Computed values

1. GaCrGeO6 [P42nm]: r2SCAN+U volume 10 Å³ per atom
2. ScAgBi2 [P4/nmm]: r2SCAN+rVV10 volume 24 Å³ per atom
3. Ba2In2Si3O10S [Pca21]: r2SCAN meta-GGA volume 15 Å³ per atom
4. VPdAu [I4mm]: r2SCAN meta-GGA volume 16 Å³ per atom
5. C16H28Cl2Pt [P-1]: r2SCAN+rVV10 volume 8 Å³ per atom; vs experiment: volume 8.94 Å³/atom (293 K, diffraction)
6. BaZnAs2 [I4/mmm]: r2SCAN+rVV10 volume 25 Å³ per atom
7. CsSnSb [P63mc]: r2SCAN+rVV10 volume 41 Å³ per atom
8. Cs6Au2OBr2 [C2/m]: r2SCAN+rVV10 volume 45 Å³ per atom